* trigonal InGaSe$_2$ [P3m1, no. 156], +4.5% shear, axes [11$\bar{2}$0] and [0001]: DFT-LDA calculated minimum vertical band gap 0.303 eV
* hcp In: vdW-DF-C09 cell volume per atom 26.7 Å^3/atom [lab value: In (I4/mmm): volume = 25.49 Å³/atom (diffraction)]
* rhombohedral CsKScInCl$_6$ [R3, no. 146]: DFT (PBEsol) incompressibility 18 GPa
* rhombohedral Ba$_4$MgTe$_5$ [R$\bar{3}$m, no. 166]: DFT (PBEsol) formation enthalpy -1.56 eV per atom
* BaPtZn3 [I4mm]: r2SCAN-L cell volume per atom 21.7 Å^3/atom
* VAu4 [I4/m]: AM05 (remark: not the ground state) calculated band-gap energy 0.00 eV
* monoclinic Ga$_4$Al$_2$As$_5$P [Cm, no. 8]: DFT (r2SCAN) mean bond length at the P site for 4-fold coordination 2.388 Å, mean bond length at the As site for 4-fold coordination 2.451 Å
* monoclinic Y$_4$Co$_4$InGa [C2/m, no. 12]: DFT (r2SCAN) cell volume per atom 19.4 Å^3/atom